Computed values

[rev-vdW-DF2] copper diphosphide (space group P2_1/c): cell volume per atom = 16.1 Å^3/atom [lab value: volume 16.14 Å³/atom (diffraction)]
[BEEF-vdW] rock salt rubidium bromide (space group Fm-3m): cell volume per atom = 44.6 Å^3/atom [lab value: volume 40.65 Å³/atom (diffraction)]
[PBE+U] rutile chromium dioxide: cell volume per atom = 9.8 Å^3/atom [lab value: volume 9.50 Å³/atom (diffraction)]
[PBE+D3] sodium trihydrogen selenite (space group P2_1/c): cell volume per atom = 11.9 Å^3/atom
[LDA] mercury chromium selenide (space group Fd-3m): cell volume per atom = 21.1 Å^3/atom
[revPBE] δ-molybdenum mononitride (space group P6_3mc): cell volume per atom = 10.2 Å^3/atom [lab value: volume 10.01 Å³/atom (diffraction)]
[MS2] α-tungsten monoboride (space group I4_1/amd): cell volume per atom = 10.2 Å^3/atom [lab value: volume 10.27 Å³/atom (diffraction)]
[PBE+D3] B1 rubidium fluoride: cell volume per atom = 22.8 Å^3/atom [lab value: volume 22.43 Å³/atom (diffraction)]
[BLYP] BaV2O6·H2O (space group P212121) (remark: it relaxed far from the starting structure): cell volume per atom = 15.6 Å^3/atom
[PET-OMATPES (a learned potential that was trained on r²SCAN), at its own relaxed structure and not DFT's] SnTiRh2 (space group I4/mmm): cell volume per atom = 15.6 Å^3/atom
[HSE06] Zr2InC MAX phase (space group P63/mmc): cell volume per atom = 18.2 Å^3/atom
[RPBE] barium magnesium fluoride (space group Cmc2_1): cell volume per atom = 16.1 Å^3/atom [lab value: volume 14.43 Å³/atom (10 K, diffraction)]